DFT results

Formula & Space group & Case & expt. & Functional & Remark & Calculated energy gap [eV] \\
\hline
ZrP2Se6 & R3 & - & - & HSE & - & 2.27 \\
Ca3 Hf4 O12 Sr1 & No. 6 & - & - & r²SCAN & - & 4.97 \\
Ca1 Lu2 N4 Zr1 & No. 65 & - & - & HSE & - & 1.02 \\
ordered CaTe0.75S0.25 & No. 215 & - & - & HSE & - & 3.17 \\
Ag1 As3 Sn2 & No. 9 & - & - & r²SCAN & - & 0.00 \\
Mo1 N3 Y1 & No. 15 & - & - & HSE & - & 3.04 \\
As4 Cd2 Ge1 Si1 & No. 82 & - & - & DD-r2SCANH with spin-orbit coupling & - & 0.88 \\
CuScS2 & P3m1 & - & band gap 2.05 eV (powder, diffuse reflection spectroscopy) & HSE & - & 2.00 \\
Ni16 O48 Sr15 Zr1 & No. 1 & - & - & r2SCAN+U & - & 1.15 \\
S2 Se2 Ta1 Tl3 & No. 42 & - & - & HSE06+D3 & - & 2.39 \\
Ag2CdSiTeS3 & Cm & - & - & HSE & - & 1.52 \\
Ca1 Ge1 O5 Zr1 & No. 2 & - & - & r²SCAN & - & 4.47 \\
Mo1 Nb1 O4 & No. 65 & - & - & r2SCAN+U & - & 0.84 \\
Hf6 Mo11 O48 Os1 & No. 8 & - & - & r2SCAN+rVV10 & - & 1.15 \\
TlAg7Al8S16 & I-4 & - & - & G0W0 with spin-orbit coupling & - & 2.25 \\
CaAl4O7 & C2/c & - & - & HSE & - & 5.83 \\
Be1 Na2 O4 Si1 & No. 14 & - & - & HSE & - & 6.53 \\
Ga1 La1 O6 Te1 & No. 163 & - & - & HSE & - & 5.28 \\
Rb2 Se5 & No. 19 & - & - & HSE & - & 1.65 \\
Al3 Cu1 P2 Se2 & No. 115 & - & - & HSE & - & 1.90 \\
Tb4SiSe3 & I4/mmm & - & - & r²SCAN & 4f levels left out & 0.00 \\
Mg3V2O8 (magnesium orthovanadate) & No. 64 & start: r²SCAN & optical gap 3.85 eV (fundamental absorption boundary, optical absorption) & GW (G₀W₀@r2SCAN) & - & 5.89 \\
Ca6HfO8 & Fm-3m & - & - & G0W0 with spin-orbit coupling & - & 6.94 \\
Cd2ZnTe2Se & Imm2 & - & - & HSE & - & 1.39 \\